Calculated properties

Compound, Symmetry, Case, Theory, Remark, Result, lab value
Sc2NiAl3, R-3m, -, HSE06, -, theoretical band gap 0.00 eV, -
ZrTa3O6, "R-3, no. 148", -, MACE-MPA-0 (machine-learned potential), -, frequency of the lowest Γ-point optical mode (negative values denote imaginary frequencies) 55.09 cm⁻¹, -
ordered Cd0.5Zn0.5O, "Pmmm, no. 47", at 8 GPa, HISS, -, theoretical smallest direct gap 2.692 eV, -
Mg2AgF5, "Cmcm, no. 63", +1% biaxial strain in the (001) plane, HSE06, -, largest Ag–ligand distance in the first coordination shell 2.449 Å; ε_zz (z normal to the (001) plane) -0.822 %, -
rutile MgF2, "P42/mnm, no. 136", -1% biaxial strain in the (001) plane, r2SCAN, -, mean atomic volume 10.6 A^3/atom, unstrained MgF2 (P42/mnm): volume 10.87 Å³/atom (diffraction)
Mg2Cd2ZnTe5, "Imm2, no. 44", -, WC, doubtful: it includes the strain energy of another functional's geometry, formation enthalpy -0.47 eV atom⁻¹, -
Pt2AgSn4, R-3m, -, r2SCAN, -, formation enthalpy -0.36 eV atom⁻¹, -
bcc Ar, "Im-3m, no. 229", -, HISS, -, theoretical band gap 11.06 eV, "Ar (solid, Fm-3m): band gap 14.16 eV (4.2 K, exciton absorption series limit)"